{"compound": "Y2BiO2", "space_group": "I4/mmm", "system": "+1.2% biaxial strain in the (100) plane", "method": "WC", "density of states within about 0.2 eV of the Fermi energy [states/eV per atom]": 0.123}
{"compound": "cubic NbHf", "space_group": "Fd-3m", "method": "HSE", "heat of formation [eV atom⁻¹]": 0.18}
{"compound": "tetragonal AlGa5Ag2", "space_group": "I4/mmm", "method": "r²SCAN", "heat of formation [eV atom⁻¹]": 0.13}
{"compound": "CdO", "space_group": "Fm-3m", "system": "+1.6% biaxial strain in the (001) plane", "method": "TM", "atomic volume [Å3/atom]": 13.4, "experimental value": "unstrained CdO (Fm-3m): volume = 12.94 Å³/atom (diffraction)"}
{"compound": "orthorhombic NiLaCa", "space_group": "Cmcm", "method": "r²SCAN", "atomic volume [Å3/atom]": 29.5}
{"compound": "orthorhombic TiZr2SiO8", "space_group": "Imm2", "method": "r²SCAN", "atomic volume [Å3/atom]": 10.9}
{"compound": "GeS2", "space_group": "P41212", "method": "LDA", "heat of formation [eV atom⁻¹]": -0.38, "experimental value": "GeS2 (phase not stated): formation enthalpy = -125.4 kJ/mol (298 K)"}
{"compound": "rhombohedral Zn2Mg3O5", "space_group": "R-3m", "method": "PET-OMat-S (machine-learned potential)", "Voigt–Reuss–Hill shear modulus [GPa]": 81.26, "Hill-averaged Young's modulus [GPa]": 207.0, "elastic modulus C11 [GPa]": 288.9, "elastic modulus C12 [GPa]": 92.32, "elastic modulus C13 [GPa]": 76.83, "elastic modulus C33 [GPa]": 302.5}
{"compound": "tetragonal In2AsBi", "space_group": "I-42d", "method": "r²SCAN", "atomic volume [Å3/atom]": 33.1}
{"compound": "InGaAlBAs4", "space_group": "I-4", "system": "on the lattice of InGaAlBP4", "method": "HSE", "calculated band gap [eV]": 1.44}
{"compound": "K3Co2BiO6", "space_group": "C2/m", "method": "PBEsol+DMFT", "remark": "not the ground state", "largest paramagnetic-state d-shell local moment at long times [μ_B]": 2.890, "maximum instantaneous local moment of a d shell [μ_B]": 2.913}
{"compound": "tetragonal CaC4Se4", "space_group": "I4_1/amd", "method": "GGA-PBEsol", "remark": "doubtful", "m_h* (harmonic average over directions) [m0]": 1.085}
{"compound": "tetragonal PbMg2GeP4", "space_group": "I-4", "method": "MACE-MPA-0 (machine-learned potential)", "Voigt–Reuss–Hill shear modulus [GPa]": 18.74, "Hill-averaged Young's modulus [GPa]": 51.22, "elastic modulus C11 [GPa]": 81.65, "elastic modulus C12 [GPa]": 56.01, "elastic modulus C13 [GPa]": 55.79, "elastic modulus C33 [GPa]": 79.55}
{"compound": "monoclinic PbSi3C6", "space_group": "Cm", "system": "under an applied pressure of 10 GPa", "method": "v2-sregTM", "calculated band gap [eV]": 0.00}
{"compound": "triclinic NbCsOBrCl3", "space_group": "P1", "system": "fixed CsVOBrCl3 cell", "method": "r²SCAN", "mean NN distance [Å]": 2.370, "first-shell ⟨d⟩ at the Nb site [Å]": 1.699}
{"compound": "rhombohedral PdYSi2", "space_group": "R-3m", "system": "fixed YPdGe2 cell", "method": "vdW-DF3-opt1", "density of states within about 0.2 eV of the Fermi energy [states/eV per atom]": 0.379, "average electron speed at the Fermi level [10⁵ m/s]": 5.989}
{"compound": "cubic RhNbGe", "space_group": "F-43m", "system": "uniaxial strain ∥ [110]: +1%", "method": "HSE", "calculated minimum direct band gap [eV]": 1.681}
{"compound": "tetragonal thorium nitride chloride (ThNCl)", "space_group": "P4/nmm", "method": "PET-MAD-S 1.6 (machine-learned potential)", "atomic volume [Å3/atom]": 19.5}
{"compound": "Cd2Zn3S5", "space_group": "Imm2", "method": "r²SCAN", "remark": "without LO-TO splitting", "ω_max(Γ) [cm⁻¹]": 327}
{"compound": "tetragonal CuPS3", "space_group": "P4_2/mnm", "system": "under an applied pressure of 4 GPa", "method": "r2SCAN+D4", "atomic volume [Å3/atom]": 18.4}
{"compound": "rhombohedral Hg5SSe3Te", "space_group": "R3m", "method": "PET-MAD-S 1.6 (machine-learned potential)", "elastic modulus C44 [GPa]": 11.06, "ν (Hill average)": 0.368, "longitudinal wave velocity of the polycrystalline aggregate [km s⁻¹]": 2.847, "transverse elastic wave velocity in the polycrystal [km s⁻¹]": 1.303, "Debye temperature from elastic constants [K]": 140.5}
{"compound": "hexagonal SnAuV4C2", "space_group": "P-6m2", "method": "r2SCAN+SOC", "heat of formation [eV atom⁻¹]": -0.43}
{"compound": "Li2O", "space_group": "Pnma", "system": "+1% uniaxial strain along [010]", "method": "HISS", "calculated minimum direct band gap [eV]": 8.505}
{"compound": "NbMoNi4Si6", "space_group": "Pm", "method": "MACE-MPA-0 (machine-learned potential)", "remark": "doubtful: it relaxed to a cell whose proportions differ from the given one's by over 8%", "transverse elastic wave velocity in the polycrystal [km s⁻¹]": 2.707, "Debye temperature from elastic constants [K]": 378.4}